First-principles data

V3MoCu2O8 (C2/m) was studied in PBE+U, where its magnetic moment per atom equals 0.07 μB per atom.
Within DFT-PBEsol, β-NaFeO2-type MgSiN₂ ([010] axis strained by +2.4%, remaining dimensions unchanged) is found to have a calculated E_gap of 3.81 eV. In experiments on unstrained MgSiN2 (wurtzite-type superstructure, orthorhombic, Pna21), the band gap is 5.6 eV (powder, X-ray absorption and emission spectroscopy).
Within WC, 2H-SiC (P63mc) (-1% uniaxial strain along [0001]) is found to have a calculated E_gap of 2.23 eV. Measurements on unstrained SiC (2H, P63mc) find a band gap of 3.3 eV.
C2 Se2 Zn1 (Pc) was studied in PET-MAD-S 1.6 (machine-learned potential), where its average volume per atom equals 15.7 Å³/atom.
epsilon-HFeO2 (Pmn21) was studied in r²SCAN+rVV10, where its largest on-site spin moment equals 3.951 μ_B. In experiments on HFeO2 (Pnma), the ordered moment is 3.64 μB (for Fe, at 65 K, by neutron diffraction, on a powder).
calcite-type FeCO₃ (ferromagnetic (101̄0) sheets with alternating magnetization) was studied in DFT-PBEsol, where its electronic DOS in a window of about ±0.4 eV centered on the Fermi energy equals 0.723 states/eV per atom, its largest on-site spin moment equals 3.334 μ_B and its total energy with respect to the ferromagnetically initialised solution equals 20.93 meV per Fe atom. In the lab, FeCO3 (calcite type, R-3c) shows an ordered moment of 5 μB (for Fe, neutron diffraction).
WC-type MoN (P6̄m2) (+2.4% equibiaxial strain in (0001), other strain components zero) was studied in DFT (LDA) (remark: without LO-TO splitting), where its top zone-centre optical mode equals 490 1/cm.
Ca2 Nb1 O6 Sc1 (Pmm2) (at the lattice parameters of Sr₂ScNbO₆) was studied in DFT-PBEsol, where its average nearest-neighbor distance ⟨dNN⟩ equals 2.023 Å and its mean distance between the calcium site and the 12 closest atoms equals 2.857 Å.
Co2 Ni1 Ru1 Si8 (Cmmm) (+2% equibiaxial strain in (001), other strain components zero) was studied in DFT-PBEsol, where its average nearest-neighbor distance ⟨dNN⟩ equals 2.348 Å, its minimum first-shell distance around Co equals 2.323 Å and its maximum distance from Co to its first-shell neighbors equals 2.365 Å.
Within MACE-MPA-0 (machine-learned potential), Mo2CrN3 (R-3) is found to have a lowest optical phonon frequency at Γ (imaginary shown as negative) of 99.02 1/cm.
Within DFT-PBEsol, NiCr2O4 (Fd-3m) (+4.5% biaxial strain in the (001) plane) is found to have an electronic DOS in a window of about ±0.4 eV centered on the Fermi energy of 0.500 states/eV per atom, a spin polarisation of the electronic states near the Fermi level of 98.61 %, a largest on-site spin moment of 2.670 μ_B, a strain energy per atom of 22.56 meV/atom and an average of the two in-plane principal stresses (tension taken as positive) of 9.233 GPa. In the lab, unstrained NiCr2O4 (Fddd) shows an ordered moment of 1.83 μB (for Ni, 2 K, neutron powder diffraction).
Ge3 Mo5 (P6₃/mcm) was studied in DFT-PBE, where its ΔEf equals -0.01 eV per atom.
Within DFT (r2SCAN), ilmenite-type LiTaO₃ is found to have a ρ_calc of 7.012 g/cm^3, an average nearest-neighbor distance ⟨dNN⟩ of 1.954 Å, a unit cell dimension a of 5.213 Å, a c-axis lattice parameter of 14.24 Å and a mean distance between the tantalum site and the 6 closest atoms of 1.999 Å. As measured, LiTaO3 (R3c) has a density of 7.45 g/cm³ (single crystal, trigonal 3m).
Ag2 Al1 Co1 (Fm3̄m) was studied in DFT-PBEsol, where its magnetic moment per atom equals 0.34 μB per atom.
Within DFT-PBE, GaAlO3 (R3c) (-1% biaxial strain in the (0001) plane) (remark: doubtful) is found to have an average of the two in-plane principal stresses (tension taken as positive) of -4.977 GPa.
Within PET-OMat-S (machine-learned potential), Al4 As1 N2 P1 (Pm) is found to have an average volume per atom of 15.7 Å³/atom.
Sn3 Ti5 (P6₃/mcm) was studied in DFT-PBE, where its calculated E_gap equals 0.00 eV.
Within GW (G₀W₀@PBE), ordered Sc₀.₅In₀.₅N (P4/mmm) is found to have a calculated E_gap of 0.93 eV.
Within DFT-PBEsol, Pb2HfTiO6 (Amm2) (remark: doubtful) is found to have an electron band mass of 0.78 m_e.
Ge3 Hf3 N8 (P6̄) was studied in GLLB-SC, where its calculated E_gap equals 3.07 eV.
Mg1 O6 Zn5 (Cm) ((001) biaxial strain, ε = +2.4%) was studied in vdW-DF-cx, where its electron band mass equals 0.19 m_e.
C2 Ge3 Si4 Sn1 (Cm) (ε_[001] = +2%, uniaxial) was studied in DFT-PBE, where its maximum distance from Sn to its first-shell neighbors equals 2.251 Å and its mean ε_trans equals -0.382 %.
Within AM05, YSc2N3 (I4/mmm) (-2.25% biaxial strain in the (110) plane) is found to have an electronic DOS in a window of about ±0.2 eV centered on the Fermi energy of 0.032 states/eV per atom, a strain energy per atom of 18.36 meV/atom and an average of the two in-plane principal stresses (tension taken as positive) of -11.06 GPa.
Ge1 O8 Si2 Sn1 (Cmmm) ((001) biaxial strain, ε = +1.6%) was studied in DFT-PBE, where its unit cell dimension a equals 6.317 Å, its b equals 6.472 Å, its c-axis lattice parameter equals 5.743 Å, its ρ_calc equals 5.311 g/cm^3, its average nearest-neighbor distance ⟨dNN⟩ equals 1.861 Å and its minimum first-shell distance around Sn equals 2.011 Å.